Crystal & Space group & Case & Functional & Remark & Result & experiment \\
\hline
orthorhombic ScSbS$_3$ & Pnma & compare: mixture & BEEF-vdW & - & formation energy in BEEF-vdW -1.127 eV per atom; spread of the formation energy over BEEF-vdW's ensemble 0.103 eV per atom; spread of the energy above the mixture of its competing phases 10 meV per atom; share of the ensemble in which it lies below the mixture of its competing phases 64 % & - \\
hexagonal LuNbO$_3$ & P6$_3$/mcm & - & r2SCAN & - & net moment 0.00 μB/atom & - \\
Ba3CrS5 & P63/mcm & - & r2SCAN & - & energy of formation -1.86 eV/atom & - \\
orthorhombic SnWO$_4$ & - & - & HSEsol & - & volume 13.4 Å³/atom & volume = 13.65 Å³/atom (diffraction) \\
orthorhombic CrRuAl$_3$ & Cmmm & - & r2SCAN & - & volume 14.1 Å³/atom & - \\
Co3Si5 & I4/m & - & r2SCAN & - & energy of formation -0.40 eV/atom & - \\
monoclinic In$_2$AlN$_2$ & P2$_1$/c & - & r2SCAN & - & energy of formation -0.64 eV/atom & - \\
orthorhombic SrMn$_3$HfN$_5$ & Cmc2$_1$ & - & r2SCAN & - & largest atomic moment 3.11 μB; magnetisation 0.00 T; lead of parallel spins over the best other order -127 meV per magnetic atom & - \\
tetragonal Ag$_5$AlS$_4$ & I$\bar{4}$ & - & r2SCAN+rVV10 & - & density 5.93 g/cm³; energy above competing phases -7 meV/atom; cohesive energy 3.62 eV/atom & - \\
tetragonal Sc$_2$NiCu & P4/mmm & - & r2SCAN & - & bulk modulus 105 GPa & - \\
tetragonal Sr$_2$CaY$_2$Fe$_2$Nb$_2$As$_2$N$_6$S & I4/mmm & - & r2SCAN & - & density 5.28 g/cm³; energy above competing phases 8 meV/atom; cohesive energy 5.48 eV/atom & - \\
tetragonal CdTe & P4$_2$/mnm & (1 1 0) surface & r2SCAN+rVV10 & perhaps lowered by a distortion & surface energy 0.29 J/m2 & - \\